DFT results

| Crystal | Symmetry | Case | lab value | Functional | Result |
|---|---|---|---|---|---|
| CsCl-type RbI | Pm-3m | - | RbI (Fm-3m): volume 49.47 Å³/atom (diffraction) | PET-OMAD-S (machine-learned potential) | atomic volume 41.2 Å³/atom |
| NaInO₂ (sodium indate) | #166 | -0.5% strain applied along the [0001] axis | unstrained NaInO2 (CsCl2I type, R-3m): a = 3.235, c = 16.35 Å | DFT-PBEsol | lattice parameter along the a axis 3.248 angstrom; cell parameter along the c axis 16.31 angstrom; calculated density 5.679 g/cm3; average nearest-neighbor distance ⟨dNN⟩ 2.265 angstrom; shortest In–X distance (X in the first shell) 2.210 angstrom; maximum first-shell In–neighbour separation r_max 2.210 angstrom |
| HfMo₃N₄ | #187 | - | - | DFT (LDA) | ΔEf -0.95 eV/atom |
| cubic boron arsenide | - | +2.4% (001) biaxial strain | unstrained BAs (cubic, F-43m): bulk modulus 142 GPa (single crystal) | DFT-PBEsol | bulk modulus B0 122 GPa |
| TiNb₂N₃ | #187 | - | - | DFT (r2SCAN) | ΔEf -1.42 eV/atom |
| C54-titanium disilicide | - | +0.75% strain applied along the [010] axis | unstrained TiSi2 (Fddd): plasma energy 4.2 eV (Drude fit to optical constants) | DFT-PBEsol | density of states N(E) averaged over approximately EF ± 0.2 eV 0.366 states/eV per atom; ħω_p (directional average) 5.153 eV; direction-averaged ρλ 12.11 10⁻¹⁶ Ω m²; total energy per atom referenced to zero strain 0.802 meV/atom; σ_uniaxial (tensile > 0) 2.411 GPa |
| NbRe2 | I4/mmm | - | - | rev-vdW-DF2 | atomic volume 15.8 Å³/atom |
| famatinite Cu₃SbS₄ | - | 12 GPa | Cu3SbS4 (I-42m) at ambient pressure: volume 19.49 Å³/atom (diffraction) | DFT (r2SCAN) | atomic volume 17.2 Å³/atom |
| cubic sodium sulphide | - | +2% equibiaxial strain in (001), other strain components zero | - | AM05 | calculated band gap 2.44 eV |
| CdSc₂Se₄ | #82 | - | - | PET-OMAD-S (machine-learned potential) | atomic volume 28.8 Å³/atom |
| KF | Fm-3m | - | volume 19.11 Å³/atom (diffraction) | r²SCAN+rVV10 | atomic volume 18.4 Å³/atom |
| KYS₂ | #166 | 2 GPa | - | DFT-PBEsol | bulk modulus B0 56 GPa |